Compound  Symmetry  Case  Functional  Remark  Result  measured
rock-salt SrTe  No. 225  under biaxial strain of +1.6% in the (001) plane, other dimensions fixed  DFT (PBEsol)  -  calculated minimum vertical band gap 2.357 eV  unstrained SrTe (Fm-3m): smallest direct gap 3.6 eV (optical spectroscopy)
Ir-Rh-Pt compound Ir2RhPt  No. 99  -  DFT (PBEsol)  -  Debye characteristic temperature from elastic data 410.1 K  -
antifluorite Na2Se  Fm-3m  -  GW (G₀W₀@PBE)  -  calculated bandgap energy 3.69 eV  -
Cs-Au compound CsAu2  No. 191  -  RPBE  -  electronic density of states near the Fermi level (within about 0.2 eV) 0.202 states/eV per atom  -
CsCl-type ZrRu  -  -  DFT (PBEsol)  without LO-TO splitting  highest-frequency Γ mode without LO–TO splitting 190 cm⁻¹  -
CsCl-type IrAl  -  -  DFT (PBEsol)  -  bulk modulus B 248 GPa  -
NiSi2  Fm-3m  +3% shear strain between [001] and [110]  DFT (PBEsol)  -  avg. NN distance rNN 2.316 Å; shortest Ni–X distance (X in the first shell) 2.316 Å; maximum first-shell bond length around nickel 2.350 Å  -
L12 Au3Pd  No. 221  -  DFT (LDA)  doubtful  electronic density of states near the Fermi level (within about 0.2 eV) 0.336 states/eV per atom  -